Calculated properties

1. indium antimonide (F-43m, #216), on the lattice of GaSb: PBE Voigt–Reuss–Hill shear modulus 17.65 GPa, Hill-averaged Young's modulus 49.60 GPa, elastic stiffness coefficient c11 101.3 GPa, elastic stiffness coefficient c12 80.40 GPa, elastic stiffness coefficient c44 25.07 GPa; vs observed: unstrained InSb (F-43m): shear modulus 22.1 GPa (isotropic average of measured elastic constants), C11 66.7 GPa (300 K), C12 36.7 GPa (single crystal, 298 K, adiabatic), C44 30.2 GPa (single crystal, 300 K); unstrained InSb (zincblende, F-43m): Young's modulus 61.9 GPa (isotropic polycrystal average)
2. Ag3CuIn8 (C222): PET-MAD-S 1.6 (machine-learned potential) Voigt–Reuss–Hill shear modulus 14.05 GPa, Hill-averaged Young's modulus 39.02 GPa, Poisson's ratio νH in the Hill approximation 0.389, vL (polycrystal) 3.053 km s⁻¹, polycrystalline transverse sound velocity 1.300 km s⁻¹, θD^el 156.8 K
3. ordered Cd0.125Zn0.875Te (R3m, #160): bond-order (force field) Voigt–Reuss–Hill shear modulus 19.97 GPa, Hill-averaged Young's modulus 53.26 GPa, elastic stiffness coefficient c11 79.77 GPa, elastic stiffness coefficient c12 40.15 GPa, elastic stiffness coefficient c13 37.62 GPa, elastic stiffness coefficient c33 90.28 GPa
4. ScInO3 (R3c): LDA Voigt–Reuss–Hill shear modulus 74.00 GPa, Hill-averaged Young's modulus 196.4 GPa, elastic stiffness coefficient c11 315.4 GPa, elastic stiffness coefficient c12 168.1 GPa, elastic stiffness coefficient c13 130.2 GPa
5. strontium iodide (Fm-3m, #225): PBEsol Voigt–Reuss–Hill shear modulus 8.13 GPa, Hill-averaged Young's modulus 22.00 GPa, elastic stiffness coefficient c11 53.14 GPa, elastic stiffness coefficient c12 10.78 GPa, elastic stiffness coefficient c44 3.73 GPa
6. WZ indium phosphide: SevenNet-0 (machine-learned potential) Voigt–Reuss–Hill shear modulus 29.83 GPa, Hill-averaged Young's modulus 76.15 GPa, elastic stiffness coefficient c11 102.1 GPa, elastic stiffness coefficient c12 39.70 GPa, elastic stiffness coefficient c13 35.35 GPa, elastic stiffness coefficient c33 87.40 GPa; vs observed: InP (F-43m): shear modulus 33 GPa, Young's modulus 95 GPa (polycrystal)
7. TaSiC2 (P3m1): PET-OMat-S (machine-learned potential) Voigt–Reuss–Hill shear modulus 66.48 GPa, Hill-averaged Young's modulus 179.0 GPa, elastic stiffness coefficient c11 331.4 GPa, elastic stiffness coefficient c12 108.8 GPa, elastic stiffness coefficient c13 120.9 GPa, elastic stiffness coefficient c33 391.2 GPa
8. ordered Hg0.8Zn0.2S0.4Se0.6 (Imm2, #44): PET-OMat-S+D3(BJ) (machine-learned potential) Voigt–Reuss–Hill shear modulus 15.16 GPa, Hill-averaged Young's modulus 41.47 GPa